Computed values

crystal & space group & system & theory & result & measured \\
\hline
tetragonal FeTe & - & sheet, 4-layer-thick film & LDA & work function 4.41 eV & FeTe (P4/nmm): work function = 4.43 eV (film, 10 layers, (001) face, UPS) \\
WTaN$_2$ & P$\bar{6}$m2 & (11$\bar{2}$0) face, 5.8 Å thick film & PBE & surface energy 2.18 J/m² & - \\
CdZnTe2 & P-4m2 & Sb substituting for Cd, 1 in 8 & PBEsol & theoretical widest gap near the Fermi level 0.673 eV; theoretical gap between filled and empty levels 0.000 eV & - \\
Sr2ScRuO6 & R-3 & - & HSE03 & theoretical band gap 1.70 eV & - \\